DFT results

GFN1-xTB (tight binding) gives GaAl4P5 (space group I-4m2) (+1% biaxial strain in the (001) plane) a ΔE vs. the undeformed cell of 1.296 meV per atom and an average in-plane normal stress (+ tensile, − compressive) of 0.960 GPa.
GGA-PBEsol predicts that PbCd$_{3}$Se$_{4}$ (space group R3m) has a directional harmonic mean hole mass ⟨1/m$_{h}$*⟩⁻¹ of 0.721 m_0.
HSE06@PBE predicts that InTe (space group C2/m) (+0.75% biaxial strain in the (001) plane) (remark: doubtful: the step to a band edge, which was taken from another method's bands, may not hold here) has a calculated E$_{gap}$ of 0.46 eV. When unstrained InTe (I4/mcm) is measured, the band gap is 0.22 eV (polycrystal, optical absorption).
PET-MAD-S 1.6 (machine-learned potential) predicts that Ti3AlC2 (space group P63/mmc) (+3% uniaxial strain along [11-20]) has a ΔE vs. the undeformed cell of 10.06 meV per atom and an applied uniaxial stress (σ > 0 for tension) of 8.437 GPa.
MACE-MPA-0 (machine-learned potential) predicts that an atomically thin sheet of TiSeTe (+2% uniaxial strain along the shortest lattice vector, other dimensions fixed) has a ΔE vs. the undeformed cell of 2.648 meV per atom and an in-plane uniaxial stress (+ tensile, − compressive) of 1.077 N/m.
AM05 gives Sr$_{2}$SnTiO$_{6}$ (space group P4/mmm) (remark: doubtful) an average electron effective mass of 0.64 m_0.
TPSS gives AlBN$_{2}$ (space group R3m) (-1% equibiaxial strain in (0001)) a calculated lowest direct band-gap energy E$_{dir}$ of 3.934 eV.
PBE0 predicts that Sc$_{2}$YAlO$_{6}$ (space group P-6m2) has a calculated lowest direct band-gap energy E$_{dir}$ of 5.888 eV.
revPBE gives YBaCuFeO$_{5}$ (space group P4mm) a near-Fermi-level density of states (DOS, window half-width ≈ 0.2 eV) of 0.236 states/eV per atom, a spin polarisation in the vicinity of the Fermi level of -9.09 % and a max. atomic spin moment m$_{s}$ of 3.094 μB.
GGA-PBE predicts that Hf$_{4}$N$_{4}$SO (space group Cm) has an average electron effective mass of 1.15 m_0.
GGA-PBEsol predicts that HfZr$_{4}$VN$_{6}$ (space group Pm) has a magnetization M of 0.07 μB/atom.
SevenNet-0 (machine-learned potential) gives In3GaAs4 (space group P-43m) a Vickers hardness predicted by an empirical model of 3.032 GPa, a v$_{L}$ (polycrystal) of 3.712 km s⁻¹, a S-wave velocity of the polycrystalline material of 1.953 km s⁻¹ and a Debye characteristic temperature from elastic data of 213.7 K.